First-principles data

YTc5Si (Amm2) was studied in DFT (r2SCAN), where its bulk modulus equals 155 GPa.
Within DFT (r2SCAN), stannite-type Cu2ZnSiSe4 is found to have a bulk modulus of 72 GPa.
TiW3C3 (Pm-3m) was studied in DFT (r2SCAN), where its bulk modulus equals 343 GPa.
K2HfReO6 (P-6m2) was studied in r²SCAN+rVV10, where its bulk modulus equals 106 GPa.
ZrNb9 (P4/m) was studied in DFT (r2SCAN), where its bulk modulus equals 158 GPa.
Within r²SCAN+rVV10, As2O2Se (P1) is found to have a bulk modulus of 18 GPa.
Within r²SCAN+rVV10, In5AsSe6 (C2) is found to have a bulk modulus of 31 GPa.
Within r²SCAN+U, BiFeO3 (Pna2_1) is found to have a bulk modulus of 75 GPa. In the lab, BiFeO3 (R3c) shows a bulk modulus of 100 GPa (powder, synchrotron XRD in a diamond anvil cell at room temperature).
HfTiPt4Zn2 (P4/mmm) was studied in DFT (r2SCAN), where its bulk modulus equals 209 GPa.
Within r²SCAN+rVV10, MgSiN2 (P4_12_12) is found to have a bulk modulus of 181 GPa. Measurements on MgSiN2 (Pna21) find a bulk modulus of 184 GPa (powder).
Within r²SCAN+rVV10, Zn3SiAs4 (I-42m) is found to have a bulk modulus of 72 GPa.
Within DFT (r2SCAN), Li2MgSc4Ge2Si6O24 (P-1) is found to have a bulk modulus of 76 GPa.
Mg4RhCu6P6 (Im-3m) was studied in DFT (PBEsol), where its bulk modulus equals 129 GPa.
FeNiP6 (C2/m) was studied in DFT (r2SCAN), where its bulk modulus equals 150 GPa.
PbBiFeTiO6 (R3) was studied in r²SCAN+U, where its bulk modulus equals 118 GPa.
Within DFT (r2SCAN), NaLuF4 (Pnma) is found to have a bulk modulus of 83 GPa.
BaCd2Sb2 (P6_3/mmc) was studied in DFT (r2SCAN), where its bulk modulus equals 40 GPa.
Within DFT (r2SCAN), GeO2 (C2/c) is found to have a bulk modulus of 88 GPa. Experimentally, GeO2 (rutile, P42/mnm) has a bulk modulus of 257.6 GPa (ultrasonics).
Ag2InAlTe4 (Pmn2_1) was studied in DFT (r2SCAN), where its bulk modulus equals 43 GPa.
Within DFT (r2SCAN), CaAgI3 (R-3) is found to have a bulk modulus of 26 GPa.
Ba5O3Se2 (Immm) was studied in r²SCAN+rVV10, where its bulk modulus equals 53 GPa.
V3O7 (R3m) was studied in r²SCAN+U, where its bulk modulus equals 19 GPa.
La2FeRhO6 (P2_1/c) was studied in DFT (r2SCAN), where its bulk modulus equals 183 GPa.
Ca5Ga2O3N2 (I4/mmm) was studied in DFT (r2SCAN), where its bulk modulus equals 100 GPa.
Within DFT (r2SCAN), B6C (Cmcm) is found to have a bulk modulus of 222 GPa.
KInBi3P (Pnma) was studied in DFT (r2SCAN), where its bulk modulus equals 24 GPa.
TaNiOs (Pnma) was studied in DFT (r2SCAN), where its bulk modulus equals 273 GPa.
Within DFT (r2SCAN), BiSb3 (P2/m) is found to have a bulk modulus of 32 GPa.
KAsP2O7 (P21/c) was studied in DFT (r2SCAN), where its bulk modulus equals 20 GPa.
Sr2GeI2 (P21/m) was studied in r²SCAN+rVV10, where its bulk modulus equals 28 GPa.
BeGaBO4 (I2_12_12_1) was studied in DFT (r2SCAN), where its bulk modulus equals 208 GPa.
Within r²SCAN+rVV10, Ta2WSb (P42/mmc) is found to have a bulk modulus of 226 GPa.